Simulation summary

CaSc$_{2}$Sn$_{2}$ (No. 99) was studied in PET-MAD-S 1.6 (machine-learned potential), where its atomic volume equals 36.3 Å³/atom.
Hf$_{2}$TiNb$_{2}$N$_{5}$ (No. 71) ((010) plane strained biaxially by +0.75%) was studied in MACE-MPA-0 (machine-learned potential), where its atomic volume equals 11.1 Å³/atom.
ordered GaTe$_{0.25}$Se$_{0.25}$S$_{0.5}$ (No. 42) (uniaxial strain ∥ [001]: -1.5%) was studied in PET-OMAD-S (machine-learned potential), where its atomic volume equals 22.5 Å³/atom.
Experiment gives unstrained TiN (Fm-3m) a volume of 9.51 Å³/atom (diffraction). rocksalt TiN (No. 225) ((001) plane strained biaxially by -4.5%) was studied in DFT-LDA, where its atomic volume equals 8.5 Å³/atom.